Computed values

With r2SCAN+rVV10, we obtain for SrAu2GaSn (space group Imm2, #44) a cell volume per atom of 22.7 Å^3/atom.

With AK13, we obtain for Be2Cd2Se3S (space group Cm, #8) an electron band mass of 0.31 m₀.

Experiment gives unstrained LiH (Fm-3m) a volume of 8.16 Å³/atom (diffraction). Calculations on LiH (space group R3m) (-3% biaxial strain in the (0001) plane) with DFT-PBEsol yield a cell volume per atom of 7.5 Å^3/atom.

Experimentally, MnTe (B8, P63/mmc) has an optical gap of 1.3 eV. With HSE03, we obtain for MnTe (space group P4_2/mnm, #136) (remark: not the ground state) a theoretical electronic band gap of 1.68 eV.

With DFT-r2SCAN, we obtain for HfTaNb (space group P3m1) a ΔE_f of 0.06 eV/atom.

Calculations on HfSe2 (space group Pnma) with DFT-HSE06 (remark: without LO-TO splitting) yield a highest-frequency Γ mode without LO–TO splitting of 226 cm-1.

Calculations on Ti2VMo9 (space group Immm, #71) with DFT-r2SCAN yield an average bond length from Ti to its 8 closest atoms of 2.723 angstrom.

With DFT-r2SCAN, we obtain for TaNbGe (space group Fmmm, #69) a calculated density of 11.36 g/cm³, a mean nearest-neighbor separation of 2.663 angstrom, a lattice parameter a of 5.280 angstrom, a lattice constant b of 8.749 angstrom, a lattice parameter c of 8.773 angstrom and a mean bond length between the Ge site and its 10 nearest neighbours of 2.668 angstrom.

With DFT-r2SCAN, we obtain for Zn4Se3S (space group P-43m, #215) a calculated density of 5.029 g/cm³, a mean nearest-neighbor separation of 2.392 angstrom, a lattice parameter a of 5.595 angstrom, an average bond length from S to its 4 closest atoms of 2.362 angstrom and an average bond length from Se to its 4 closest atoms of 2.444 angstrom.

With WC, we obtain for Co5Al3 (space group Im-3m, #229) (remark: doubtful: it includes the strain energy of another functional's geometry) a ΔE_f of -0.40 eV/atom.

With HISS, we obtain for In3AlSb4 (space group Amm2, #38) a theoretical electronic band gap of 1.16 eV.

Calculations on Ag2PS4 (space group I-42m, #121) with WC yield a D(E) averaged from about 0.2 eV below to about 0.2 eV above E_F of 0.539 states/eV per atom.

With DFT-PBEsol, we obtain for SrCa2Au (space group P4mm, #99) a D(E) averaged from about 0.2 eV below to about 0.2 eV above E_F of 0.881 states/eV per atom, an avg. Fermi velocity v_F of 3.623 10⁵ m/s, an arithmetic mean of the Voigt and Reuss shear moduli of 13.85 GPa, a Young's modulus (Voigt–Reuss–Hill average) of 35.27 GPa, a c11 of 55.29 GPa and a c12 of 10.96 GPa.

With DFT-HSE06, we obtain for ScSb3Se3Te3 (space group Pm, #6) a theoretical minimum direct energy gap of 1.030 eV.

With BLYP, we obtain for Zr3ON (space group R-3) a D(E) averaged from about 0.2 eV below to about 0.2 eV above E_F of 0.509 states/eV per atom.

Calculations on TlNbOBr4 (space group C2, #5) (at p = 3 GPa) with r2SCAN+rVV10 yield a maximum first-shell bond length around niobium of 1.781 angstrom and a relative volume change of -9.597 %.

With DFT-PBEsol, we obtain for epsilon-Ti2N (space group P42/mnm) (-1% biaxial strain in the (110) plane) (remark: without LO-TO splitting) a highest-frequency Γ mode without LO–TO splitting of 681 cm-1.

With DFT-r2SCAN, we obtain for Nb2Ru (space group I4/mcm, #140) a minimum optical phonon frequency ω_min at the Γ point (imaginary modes negative) of 63.02 cm-1.

With DFT-PBEsol, we obtain for LiAl2BiO6 (space group R3, #146) a ΔE_f of -2.12 eV/atom.

With vdW-DF2, we obtain for NbRuNiCu (space group Pmmm) a cell volume per atom of 14.6 Å^3/atom.

With WC, we obtain for Ti2HfBi (space group P4/mmm) (on the lattice of Ti2TaBi) a D(E) averaged from about 0.2 eV below to about 0.2 eV above E_F of 1.133 states/eV per atom and an avg. Fermi velocity v_F of 2.293 10⁵ m/s.

Calculations on SrBePH (space group P3m1, #156) (same cell size and shape as CaBePH) with DFT-r2SCAN yield a mean nearest-neighbor separation of 1.829 angstrom and a mean bond length between the Sr site and its 3 nearest neighbours of 2.238 angstrom.

Calculations on Cu2GeSTe2 (space group Imm2, #44) with PET-OMat-S (machine-learned potential) yield a bulk modulus of 55 GPa.

With PET-OMAD-S (machine-learned potential), we obtain for K2HfCl4Br2 (space group I4/m, #87) a cell volume per atom of 29.2 Å^3/atom.